- ZnCa₃O₄ (Pm): PBEsol computed electronic band gap 2.0 eV
- Al₄InAsSb₄ (R3m), +0.75% uniaxial deformation along [112̄0]: rVV10 computed electronic band gap 0.0 eV
- Ag₂Sc₂Sr₃O₅Se₂ (I4/mmm): HSE06 computed electronic band gap 2.3 eV [experimental value: band gap 2.4 eV (polycrystal, 295 K, diffuse reflectance)]
- GaCu₂CaSi (I4mm): rMS-RPBEl computed electronic band gap 0.0 eV
- Ga2AlP3 (I-4m2), +1.5% biaxial strain in the (001) plane, other dimensions held: HSE06 computed electronic band gap 2.3 eV
- TaLaMg₂O₆ (R3̄): DD-RSH-CAM+SOC computed electronic band gap 7.4 eV
- Ta₂PbO₆ (P4/mmm), +2.25% uniaxial deformation along [001]: HLE16 computed electronic band gap 1.8 eV
- Te (Pm3̄m): PBEsol computed electronic band gap 0.0 eV [experimental value: Te (hexagonal): band gap 0.32 eV (300 K, direct)]
- HfZrGe2O8 (I-4m2), -0.8% biaxial strain in the (100) plane: r2SCAN computed electronic band gap 5.2 eV
- NiCo₂W (P4/mmm): WC computed electronic band gap 0.0 eV
- GaIn₃ (Pm3̄m): HSE06 computed electronic band gap 0.0 eV
- Hf4PtPd (P4/mmm): HSE06 computed electronic band gap 0.0 eV